First-principles data

## tetragonal Ga2NP in P-4m2, tetragonal, [100] axis strained uniaxially by -1.2%
GGA-PBE results
calculated band gap: 0.0 eV

## monoclinic HfZrO4 in P21, monoclinic, ε_biax = -2.4% in the (001) plane
PBE0@PBE results
calculated band gap: 6.5 eV

## rhombohedral TiNbCSi in R3m, rhombohedral, at p = 10 GPa
GGA-PBE results
calculated band gap: 0.0 eV

## tetragonal Tl3GeF7 in P4/mbm, tetragonal, +1.6% (001) biaxial strain, out-of-plane dimension fixed
GGA-PBEsol results
calculated band gap: 3.4 eV

## tetragonal Ag5FBr4 in I4/mmm, tetragonal, at p = 6 GPa
GGA-PBEsol results
calculated band gap: 0.0 eV

## tetragonal GeWO5 in I4mm, tetragonal
GGA-PBE results
calculated band gap: 1.7 eV

## rhombohedral ZrTaNb2N4 in R-3m, rhombohedral, at p = 8 GPa
GGA-PBEsol results
calculated band gap: 0.0 eV

## orthorhombic LaGe in Pnma, orthorhombic, lattice parameters set to LaSi values
r²SCAN results
calculated band gap: 0.0 eV
observed: unstrained LaGe (Pnma): band gap = 0 eV (a metal, no gap)

## monoclinic Ga3SeS2 in C2/m, monoclinic, +1.6% (010) biaxial strain, out-of-plane dimension fixed
HSE06@PBE results
calculated band gap: 1.9 eV

## trigonal MgCd2ZnS4 in P3m1, trigonal, [11-20] axis strained uniaxially by -3.6%
r²SCAN+D3(BJ) results
calculated band gap: 2.0 eV

## YN in Fm-3m, on the lattice of LaN
PBE0 results
calculated band gap: 2.0 eV

## monoclinic Sn2OF2 in C2/m, monoclinic, ε_biax = -1% in the (001) plane
r²SCAN+rVV10 results
remark: doubtful: the k-points may have missed a band edge, or a crossing of bands
calculated band gap: 2.6 eV

## rhombohedral TaSiC2 in R3m, rhombohedral
SCAN results
calculated band gap: 0.0 eV

## cuprite (Cu2O), [111] axis strained uniaxially by +1.5%
HSE06+D3(BJ) results
calculated band gap: 2.1 eV
observed: unstrained Cu2O (cuprite, Pn-3m): band gap = 2.1 eV

## Ba2GaTaN4 in P4mm
HSE06@PBE results
calculated band gap: 2.1 eV

## IrNbS4, two-dimensional crystal
PW91 results
calculated band gap: 0.2 eV

## monoclinic KNbO3 in Pm, monoclinic
GLLB-SC results
calculated band gap: 4.1 eV

## ZnGeN2 in P3m1, +1.5% biaxial strain in the (0001) plane
HSE results
calculated band gap: 0.4 eV
observed: unstrained ZnGeN2 (Pna21): band gap = 3.2 eV (powder, diffuse reflectance at room temperature)

## orthorhombic SrCdH4 in Cmc21, orthorhombic, at p = 2 GPa
PBE+D3(BJ) results
calculated band gap: 1.4 eV

## cubic SiTi in Fm-3m, cubic, ε_biax = -1% in the (001) plane
r²SCAN results
calculated band gap: 0.0 eV
observed: unstrained SiTi (Pnma): band gap = 0 eV (metallic, no gap)

## HfSi3O8 in Immm
HSE06@PBE results
calculated band gap: 5.6 eV

## SrPbAsBr in Pmm2
PBE+D3+SOC results
calculated band gap: 0.3 eV

## orthorhombic Nb2O5 in Pmm2, orthorhombic, +4.5% (001) biaxial strain, out-of-plane dimension fixed
HSE06@PBE results
calculated band gap: 3.0 eV
observed: Nb2O5 (phase not stated): band gap = 3.4 eV (n-type)

## ZrSn2PtSe8, two-dimensional crystal
PBE0@PBE results
calculated band gap: 1.5 eV

## rhombohedral Mg2SnGeO6 in R3, rhombohedral
GW (G0W0@PBEsol) results
calculated band gap: 4.9 eV

## cubic RuSi2 in Fm-3m, cubic
RPBE results
calculated band gap: 0.0 eV

## orthorhombic Ta3Nb5 in Pmmm, orthorhombic, lattice parameters set to Ta3Mo5 values
MS2 results
calculated band gap: 0.0 eV

## K2TaSbO6 in P4/mmm, +1% uniaxial strain along [110]
HSE06@PBE results
calculated band gap: 2.3 eV

## tetragonal CdSnP2 in P-4m2, tetragonal, at p = 2 GPa
HSEsol results
calculated band gap: 0.6 eV
observed: CdSnP2 (phase not stated) at ambient pressure: band gap = 1.23 eV (77 K, direct, photoluminescence)

## hexagonal Zr2Al3C4 in P63/mmc, hexagonal
revPBE results
calculated band gap: 0.0 eV

## B1 LiH, +2% (001) biaxial strain, out-of-plane dimension fixed
RPBE results
calculated band gap: 3.0 eV

## cubic CoF3 in Pm-3m, cubic
r²SCAN results
calculated band gap: 0.0 eV